{"compound": "AgTlSn2Cl6 (silver thallium tin chloride)", "space_group": "P1", "system": "Pb-for-Sn substitution (3-fold site), site fraction 1/6", "method": "HSE", "theoretical maximum gap around the Fermi energy [eV]": 3.885, "theoretical ε(lowest unoccupied) − ε(highest occupied) [eV]": 3.885}
{"compound": "Mg6GaSn", "space_group": "P4/mmm", "method": "HSE", "density of states N(E) averaged over approximately E_F ± 0.4 eV [states/eV per atom]": 0.302}
{"compound": "Fe2NiTe2 (iron nickel telluride)", "space_group": "Ibam", "method": "HSE06+D3(BJ)", "density of states N(E) averaged over approximately E_F ± 0.2 eV [states/eV per atom]": 0.233, "spin polarization around the Fermi energy [%]": 5.53, "maximum site-projected spin moment [μB]": 3.373}
{"compound": "SnS (tin sulfide)", "space_group": "Cmc21", "system": "two-dimensional structure, 5-layer", "method": "HSE", "theoretical E_gap [eV]": 1.59, "expt.": "SnS (Pnma): optical gap 1.41 eV (film, 4 layers, 1.8 nm, optical absorbance)"}
{"compound": "ordered Hf2CSi0.5Ge0.5(11-20) surface", "space_group": "P-6m2", "system": "6.5 Å slab", "method": "HSE", "theoretical E_gap [eV]": 0.00}
{"compound": "intermetallic TaPd(110) surface", "space_group": "P4/nmm", "system": "7.0 Å slab", "method": "HSE", "remark": "doubtful: it includes the strain energy of another functional's geometry", "surface energy per unit area [J m-2]": 2.34}
{"compound": "intermetallic LaRuSn3", "space_group": "I4mm", "method": "PET-OMat-S (machine-learned potential)", "E_f [eV per atom]": -0.47}
{"compound": "intermetallic PdCu3(100) surface", "space_group": "I4/mmm", "system": "9.2 Å slab", "method": "GGA-PBEsol", "surface energy per unit area [J m-2]": 1.84}
{"compound": "ReCr2O6 (rhenium chromium oxide)", "space_group": "P42/mnm", "system": "(001)-oriented surface, 9.0 Å slab", "method": "r²SCAN+rVV10", "remark": "doubtful: it includes the strain energy of another functional's geometry", "surface energy per unit area [J m-2]": 2.06}
{"compound": "TeAsCl", "space_group": "P63mc", "system": "sheet, 1 layer", "method": "mBEEF", "remark": "doubtful", "E_vac − E_CBM [eV]": 5.55}
{"compound": "Sc3In2Al3N8", "space_group": "P3m1", "system": "Lu substituting for Sc (site 2 of 3), 8.33% Lu", "method": "LDA", "theoretical maximum gap around the Fermi energy [eV]": 1.463, "theoretical ε(lowest unoccupied) − ε(highest occupied) [eV]": 1.463}
{"compound": "Pb2SnS3", "space_group": "Immm", "system": "(001) surface, 12.4 Å film", "method": "PET-MAD-S 1.6 (machine-learned potential)", "surface energy per unit area [J m-2]": 0.25}
{"compound": "zinc-blende CdSe", "space_group": "F-43m", "system": "Bi substituting for Cd, 1 in 16", "method": "HSE", "remark": "doubtful: it includes the strain energy of another functional's geometry", "ΔE_sub [eV]": 2.67}
{"compound": "MgVI4 (magnesium vanadium iodide)", "space_group": "R-3m", "system": "Li-for-Mg substitution, site fraction 1/4", "method": "r²SCAN+D3(BJ)-ATM", "ΔE_sub [eV]": 1.22}
{"compound": "intermetallic Ir2Rh7", "space_group": "P-31m", "system": "Pt-for-Ir substitution, site fraction 1/6", "method": "HSEsol", "density of states N(E) averaged over approximately E_F ± 0.4 eV [states/eV per atom]": 0.916}
{"compound": "BaCuSe2 (barium copper selenide)", "space_group": "P4/nmm", "system": "(100)-oriented surface, 9.1 Å slab", "method": "rev-vdW-DF2", "remark": "doubtful", "density of states N(E) averaged over approximately E_F ± 0.2 eV [states/eV per atom]": 0.481}
{"compound": "intermetallic CaMg3Cu3(0001) surface", "space_group": "P63/m", "system": "8.4 Å slab", "method": "r²SCAN", "remark": "doubtful", "density of states N(E) averaged over approximately E_F ± 0.2 eV [states/eV per atom]": 0.421}
{"compound": "TiMo2S5Se", "system": "two-dimensional structure", "method": "r²SCAN", "cell parameter a [angstrom]": 3.251, "cell length b [angstrom]": 16.99, "vertical height h between the lowest and highest atoms [angstrom]": 3.268}
{"compound": "CdGa5Al5O16 (cadmium gallium aluminum oxide)", "space_group": "Cm", "system": "neutral O vacancy (site 1 of 12), supercell size: 27 atoms", "method": "TM", "theoretical maximum gap around the Fermi energy [eV]": 1.711, "theoretical ε(lowest unoccupied) − ε(highest occupied) [eV]": 1.711}
{"compound": "intermetallic Mg3Ga", "space_group": "P-6m2", "system": "neutral H interstitial, supercell size: 48 atoms", "method": "MS0", "remark": "doubtful", "density of states N(E) averaged over approximately E_F ± 0.4 eV [states/eV per atom]": 0.398}
{"compound": "TiNbCN", "space_group": "C2/m", "method": "HSE", "remark": "doubtful: it includes the strain energy of another functional's geometry", "E_f [eV per atom]": -1.19}
{"compound": "Y6MnAs2 (yttrium manganese arsenide)", "space_group": "P-62m", "method": "GGA-PBEsol", "net magnetization [μ_B/atom]": 0.01}
{"compound": "MgLaSb2 (magnesium lanthanum antimonide)", "space_group": "P4/nmm", "method": "HSE", "density of states N(E) averaged over approximately E_F ± 0.4 eV [states/eV per atom]": 0.376}
{"compound": "Cs4Co2Se3SF2", "space_group": "Cm", "method": "DD-r²SCANH+SOC", "theoretical E_gap [eV]": 1.97}
{"compound": "MgNi4O8 (magnesium nickel oxide)", "space_group": "R-3m", "system": "Cl-for-O substitution (3-fold site), site fraction 1/16", "method": "optPBE-vdW", "remark": "not the ground state", "ΔE_sub [eV]": 0.86}
{"compound": "ordered Zr0.5Ti0.5FeIrAl", "space_group": "P-4m2", "system": "neutral Ir-on-Al antisite (site 1 of 2), supercell size: 32 atoms", "method": "r²SCAN", "remark": "doubtful: the moment doesn't fit the electron count, so bands are partly filled on this k-mesh", "theoretical ε(lowest unoccupied) − ε(highest occupied) [eV]": 0.000}
{"compound": "RuIr5", "space_group": "Cmmm", "system": "(100) surface, 7.6 Å film", "method": "GGA-PBEsol", "surface energy per unit area [J m-2]": 3.45}
{"compound": "Zr3FeAl3Si2 (zirconium iron aluminum silicide)", "space_group": "P31m", "method": "HSE", "density of states N(E) averaged over approximately E_F ± 0.4 eV [states/eV per atom]": 0.464}
{"compound": "CsNa2CuS2 (cesium sodium copper sulfide)", "space_group": "I4/mmm", "system": "(100)-oriented surface, 4.9 Å slab", "method": "HSE", "theoretical smallest direct gap [eV]": 2.441}
{"compound": "intermetallic RhAg7", "space_group": "Fm-3m", "method": "GGA-PBEsol", "density of states N(E) averaged over approximately E_F ± 0.4 eV [states/eV per atom]": 0.449, "polycrystalline shear modulus in the Voigt-Reuss-Hill approximation [GPa]": 36.61, "modulus of elasticity (Hill average) [GPa]": 100.7, "elastic constant C11 [GPa]": 159.8, "elastic constant C12 [GPa]": 121.7, "elastic constant C44 [GPa]": 56.64}
{"compound": "Zr2TiMnS6 (zirconium titanium manganese sulfide)", "space_group": "R3", "system": "Fe-for-Mn substitution, site fraction 1/4", "method": "PBEsol+DMFT", "largest persistent d-electron local moment in the paramagnet [μB]": 4.035, "largest instantaneous d-shell magnetic moment [μB]": 4.132}
{"compound": "SrSe3", "space_group": "P-421m", "method": "PET-OMat-S (machine-learned potential)", "polycrystalline shear modulus in the Voigt-Reuss-Hill approximation [GPa]": 18.88, "modulus of elasticity (Hill average) [GPa]": 47.58, "elastic constant C11 [GPa]": 55.99, "elastic constant C12 [GPa]": 36.77, "elastic constant C13 [GPa]": 15.36, "elastic constant C33 [GPa]": 54.50}